Calculated properties

| crystal | symmetry | case | experiment | method | remark | result |
|---|---|---|---|---|---|---|
| TaMn4PtC2 | Immm | - | - | r²SCAN | - | net magnetization 0.69 Bohr magnetons per atom |
| VNi7 | Fm-3m | +1% biaxial strain in the (001) plane | - | SCAN+rVV10 | doubtful | net magnetization 0.30 Bohr magnetons per atom |
| Au3Ag4 | I4/mmm | - | - | HSE06 | - | calculated energy gap 0.00 eV |
| C14H4Te12 | P-1 | - | - | PBEsol+D3(BJ) | - | calculated energy gap 0.22 eV |
| Ru3As | Pm-3n | on the lattice of Fe3As | - | HSE06 | - | density of states within about 0.2 eV of the Fermi energy 0.659 states/eV per atom |
| double perovskite Ba2LuRuO6 | - | - | - | B3LYP | - | net magnetization 0.30 Bohr magnetons per atom |
| δ-WN | P-6m2 | +6.75% shear strain between [0001] and [1-100] | - | rSCAN | - | density of states within about 0.2 eV of the Fermi energy 0.519 states/eV per atom; average Fermi velocity 6.657 10⁵ m/s; strain energy Es 17.83 meV/atom; shear stress 8.091 GPa |
| Zn2LaBiO6 | R-3 | +1.8% shear strain between [11-20] and [1-100] | - | SCAN | - | calculated energy gap 2.20 eV |
| Na2Zn2AsP | P-4m2 | - | - | SevenNet-l3i5 (machine-learned potential) | - | elastic stiffness constant C11 53.39 GPa; elastic stiffness constant C12 59.41 GPa; elastic stiffness constant C13 25.85 GPa; elastic stiffness constant C33 86.54 GPa; elastic stiffness constant C44 -97.65 GPa |
| D019 Fe3Ga | - | -1% uniaxial strain along [0001] | unstrained Fe3Ga (Pm-3m): volume = 12.45 Å³/atom (diffraction) | GGA-PBEsol | - | average volume per atom 11.5 A^3/atom |
| HfZr6In | Amm2 | - | - | GGA-PBEsol | doubtful: it relaxed to a cell whose proportions differ from the given one's by over 8% | average volume per atom 21.9 A^3/atom |
| PdAu2Zn5 | I4/mmm | - | - | optB86b-vdW | - | density of states within about 0.2 eV of the Fermi energy 0.215 states/eV per atom |
| As2NbTe3 | P-3m1 | - | - | LDA | - | density of states within about 0.4 eV of the Fermi energy 0.514 states/eV per atom |
| Hg5S2Se2Te | C2/m | - | - | HSE06 | - | density of states within about 0.2 eV of the Fermi energy 0.206 states/eV per atom |
| ReWS3Se | P3m1 | - | - | rVV10 | - | net magnetization 0.08 Bohr magnetons per atom |
| Hg2Zn3S3Te2 | R3m | - | - | MACE-MPA-0 (machine-learned potential) | - | formation energy from the elements -0.40 eV/atom |